Computed values

| Compound | Symmetry | Case | Functional | Remark | Result | experiment |
|---|---|---|---|---|---|---|
| MgZnO$_{2}$ | P-3m1, No. 164 | uniaxial strain ∥ [11-20]: -2.4% | rigid-ion Morse (force field) | - | lowest optical phonon at the zone centre (negative if imaginary) 89.33 cm⁻¹ | - |
| Ga$_{2}$PAs | R3m, No. 160 | keeping the In$_{2}$PAs lattice | DFT-PBE | - | lowest optical phonon at the zone centre (negative if imaginary) 73.43 cm⁻¹ | - |
| cubic SrTiO$_{3}$ | Pm-3m, No. 221 | (110) in-plane biaxial strain of +1.6% | DFT-PBEsol | - | lowest optical phonon at the zone centre (negative if imaginary) -167.4 cm⁻¹ | - |
| Ru2CeSi2 | I4/mmm, #139 | (001)-plane biaxial strain: -1.5%, cell clamped out of plane | DFT-PBEsol | - | lowest optical phonon at the zone centre (negative if imaginary) 124.7 cm⁻¹ | - |
| AgCuCl$_{2}$ | P3m1, No. 156 | (0001) in-plane biaxial strain of -2.4% | GFN1-xTB (tight binding) | - | lowest optical phonon at the zone centre (negative if imaginary) 41.07 cm⁻¹ | - |
| CaMgAsI | Pmm2 | +3% biaxial strain in the (001) plane | PET-OMat-S+D3(BJ) (machine-learned potential) | - | lowest optical phonon at the zone centre (negative if imaginary) 43.23 cm⁻¹ | - |
| Al$_{2}$NP | P3m1, No. 156 | (0001) in-plane biaxial strain of -1% | PET-OMat-S (machine-learned potential) | - | lowest optical phonon at the zone centre (negative if imaginary) 151.4 cm⁻¹ | - |
| alpha-NiS | P63/mmc | +3.6% shear strain between [11-20] and [1-100] | CHGNet 0.3.0 (machine-learned potential) | - | lowest optical phonon at the zone centre (negative if imaginary) -125.0 cm⁻¹ | - |
| ScTeCl | - | isolated sheet, uniaxial strain of +3.6% in the sheet plane, transverse to the shortest primitive vector | DFT (r2SCAN) | - | lowest optical phonon at the zone centre (negative if imaginary) 30.02 cm⁻¹ | - |
| Ti$_{2}$Hf$_{2}$VN$_{5}$ | I4mm, No. 107 | - | PET-OMat-S (machine-learned potential) | - | lowest optical phonon at the zone centre (negative if imaginary) 81.03 cm⁻¹ | - |
| Ti$_{5}$TaO$_{10}$ | Amm2, No. 38 | - | MACE-MPA-0 (machine-learned potential) | - | lowest optical phonon at the zone centre (negative if imaginary) -90.18 cm⁻¹ | - |
| ScCu$_{2}$ | P6/mmm, No. 191 | at a pressure of 3 GPa | vdW-DF-cx | - | lowest optical phonon at the zone centre (negative if imaginary) 109.2 cm⁻¹ | - |
| SiC7 | P-43m | +1.6% biaxial strain in the (001) plane | DFT-PBE | - | lowest optical phonon at the zone centre (negative if imaginary) 521.3 cm⁻¹ | - |
| GaAl2 | P-3m1 | +2.4% biaxial strain in the (0001) plane | DFT-PBEsol | doubtful: the k-mesh, or the interpolation on it, may be too coarse | lowest optical phonon at the zone centre (negative if imaginary) 75.67 cm⁻¹ | - |
| RhPtCu6 | P-6m2 | - | MACE-MPA-0 (machine-learned potential) | - | lowest optical phonon at the zone centre (negative if imaginary) 71.51 cm⁻¹ | - |
| GaAl3N4 | P-43m | - | DFT-PBE | - | lowest optical phonon at the zone centre (negative if imaginary) 241.6 cm⁻¹ | - |
| CoPd$_{2}$Au$_{2}$Cu | Pm, No. 6 | - | EAM (force field) | - | lowest optical phonon at the zone centre (negative if imaginary) 62.66 cm⁻¹ | - |
| 2H-InAs | - | - | PET-OMat-S (machine-learned potential) | - | lowest optical phonon at the zone centre (negative if imaginary) 40.68 cm⁻¹ | - |
| InGa$_{2}$YN$_{4}$ | P-42m, No. 111 | - | SevenNet-0 (machine-learned potential) | - | lowest optical phonon at the zone centre (negative if imaginary) 120.6 cm⁻¹ | - |
| Sc$_{2}$MgO$_{4}$ | R3m, No. 160 | at a pressure of 10 GPa | DFT-PBEsol | - | lowest optical phonon at the zone centre (negative if imaginary) 109.5 cm⁻¹; mean electronic relative permittivity 4.164; long-wavelength refractive index (mean over directions) 2.041; birefringence (extraordinary less ordinary index) -0.053 | - |
| VZn$_{2}$Al | P4/mmm, No. 123 | (100) in-plane biaxial strain of -1% | DFT-PBE | - | lowest optical phonon at the zone centre (negative if imaginary) 163.6 cm⁻¹ | - |
| 2H delafossite CuAlO$_{2}$ | - | - | DFT-PBEsol | - | lowest optical phonon at the zone centre (negative if imaginary) 72.56 cm⁻¹; mean electronic relative permittivity 5.652 | CuAlO2 (R-3m): electronic permittivity = 3.6 (single crystal, along c, refractive index from interference fringes) |
| LaAlH$_{6}$ | R-3m, No. 166 | - | DFT (LDA) | - | lowest optical phonon at the zone centre (negative if imaginary) -235.6 cm⁻¹ | - |
| L12 Pd$_{3}$Sn | - | uniaxial strain ∥ [111]: +1% | rev-vdW-DF2 | - | lowest optical phonon at the zone centre (negative if imaginary) 103.2 cm⁻¹ | - |